Computed values

r2SCAN+rVV10 run on tungsten oxytetrachloride (WOCl4) [I4, tetragonal] finished: volume = 23.1 Å³/atom; vs experiment: volume 23.94 Å³/atom (diffraction)
PET-OMat-S (machine-learned potential) run on GaAl3N3P [Amm2, orthorhombic] finished: volume = 13.0 Å³/atom
PBEsol run on TaPd2Pt [P4/mmm, tetragonal] finished: volume = 15.1 Å³/atom
PET-OMAD-S (machine-learned potential) run on Mo3Ta2NbC6 [P-3m1, trigonal] finished: volume = 10.6 Å³/atom
r2SCAN+D3(BJ)-ATM run on Zn2SnTe2Se2 [P2, monoclinic] finished: volume = 28.4 Å³/atom
PBEsol run on CaZnPN [P4/nmm, tetragonal] finished: volume = 15.4 Å³/atom
r2SCAN run on In4Al2NAs5 [Pm, monoclinic] finished: volume = 24.1 Å³/atom
PET-MAD-S 1.6 (machine-learned potential) run on KLuS2 [P-3m1] finished: volume = 24.9 Å³/atom; vs experiment: KLuS2 (R-3m): volume 24.61 Å³/atom (301 K, diffraction)
MACE-MPA-0 (machine-learned potential) run on Hf3Ru2Au [P4/mmm] finished: volume = 18.0 Å³/atom
r2SCAN-L run on CuIn4 [Pm-3m, cubic] finished: volume = 26.8 Å³/atom
HSE12s run on SrMg3Ga [Cmcm, orthorhombic] finished: volume = 27.1 Å³/atom
r2SCAN run on CaMg6La [P-6m2, hexagonal] finished: volume = 27.4 Å³/atom
PET-OMat-S (machine-learned potential) run on Sn3Ge2 [Imm2] finished: volume = 31.4 Å³/atom
SG4 run on CaAu2GaGe [I4mm, tetragonal] finished: volume = 19.9 Å³/atom
LDA run on V2Te [P4/nmm, tetragonal] finished: volume = 17.5 Å³/atom
PET-OMat-S+D3(BJ) (machine-learned potential) run on cadmium oxide (CdO) [R3m, rhombohedral], +2% axial strain in the [0001] direction finished: volume = 16.8 Å³/atom; vs experiment: unstrained CdO (Fm-3m): volume 12.94 Å³/atom (diffraction)